Calculated properties

1. intermetallic La2Ir, (10-10) thin film, about 11 Å thick, with Ce for the outermost La: PBEsol+SOC work function 2.74 eV
2. intermetallic TiPd (space group P4/mmm, No. 123), (110)-oriented surface, 9.9 Å film: HISS theoretical band gap Eg 0.00 eV
3. lead cadmium sulfide PbCd3S4 (space group Pm, No. 6), neutral Cd vacancy defect (site 1 of 3), 32-atom cell: DSH (remark: doubtful) theoretical largest gap near EF 1.193 eV
4. intermetallic PdCuGa (space group I4mm, No. 107), (100)-oriented surface, 4.6 Å film: DFT-PBEsol surface energy γ 1.60 J/m2
5. Sn3CuO4 (space group Amm2), sheet, 1 layer: DFT (LDA) (remark: doubtful) work function 5.03 eV
6. vacancy-ordered double perovskite cesium hexachlorotellurate(IV), (111)-oriented surface, 12.0 Å film: PBE0@PBE theoretical minimum direct band gap 4.351 eV
7. barium magnesium bismuth fluoride BaMgBiF (space group P4/nmm, No. 129), (100)-oriented surface, 7.0 Å film: DFT-HSE06 theoretical band gap Eg 0.91 eV [measured: bulk BaMgBiF (LaOAgS-type (1111) tetragonal, P4/nmm): band gap 0.9 eV (powder, diffuse reflectance)]
8. cesium indium bromide CsInBr2 (space group C2/c, No. 15), (001)-oriented surface, 10.0 Å film: DFT-PBEsol conduction band minimum below the vacuum level 2.17 eV
9. ilmenite-type ZnTiO3 (space group R-3), Sb substituting for Zn, 1 in 8: DFT-PBEsol net magnetic moment of the simulation cell (spin only) 0.981 μ_B, highest spin moment of any atom 0.119 μ_B
10. intermetallic Rh2Pd13 (space group P-1, No. 2), Cu atom occupying a Rh lattice site, 1 in 4: DFT-HSE06 D(E) averaged from about 0.4 eV below to about 0.4 eV above EF 0.617 states/eV per atom, spin polarization ratio near the Fermi energy -68.80 %
11. magnesium zinc nitride MgZn2N2 (space group P-3m1, No. 164), (11-20)-oriented surface, 5.0 Å film: HISS conduction band minimum below the vacuum level 4.21 eV
12. intermetallic La3Ni7Cu2 (space group C2/m, No. 12), (100)-oriented surface, 12.3 Å film: DFT-HSE06 work function 3.28 eV
13. W2SnS4Se2, nanosheet: DFT-r2SCAN (remark: doubtful) ionization potential 5.76 eV
14. intermetallic TiAg2Al (space group P4/mmm, No. 123), (110)-oriented surface, 6.3 Å film: DFT-HSE06 spin polarization ratio near the Fermi energy 24.25 %, highest spin moment of any atom 1.577 μ_B
15. NbMoSe4, neutral Nb vacancy in a sheet, 36-atom cell: DFT-HSE06 work function 5.55 eV
16. Sr6Sb3O2 (space group I4/mmm, No. 139), (101)-oriented surface, 4.9 Å film: HISS theoretical band gap Eg 0.00 eV
17. Ga3Al3Sb2PAs3 (space group Cm), (010) surface, 12.3 Å film: PBEsol+D3 conduction band minimum below the vacuum level 4.02 eV
18. Mo6Ag (space group Fmmm), (010) surface, 11.0 Å film: DFT-PBEsol D(E) averaged from about 0.2 eV below to about 0.2 eV above EF 0.766 states/eV per atom
19. Sn2SSe3 (space group Pmn21): MGGAC (remark: doubtful) electron effective mass 0.39 m₀
20. cesium sodium chromium fluoride Cs2NaCrF6 (space group Fm-3m, No. 225), (110)-oriented surface, 12.2 Å film: r2SCAN+rVV10 ionization potential 5.16 eV
21. barium calcium platinum boride Ba2CaPt7B2 (space group C2/m, No. 12), neutral Ca on the Pt site (13-fold site), 36-atom cell, from the pure elements: DFT-HSE06 (remark: doubtful: it includes the strain energy of another functional's geometry) E_form 2.28 eV
22. intermetallic V4Co4Ni (space group I4/mmm, No. 139): PET-OMat-S (machine-learned potential) volume per atom 11.6 Å³/atom
23. Al2SiSe (space group I-42d, No. 122): HSE03 harmonic mean of the directional hole effective masses 0.552 m₀
24. Al2BP2As (space group I-4m2, No. 119), (100)-oriented surface, 7.3 Å film: HSEsol theoretical minimum direct band gap 1.502 eV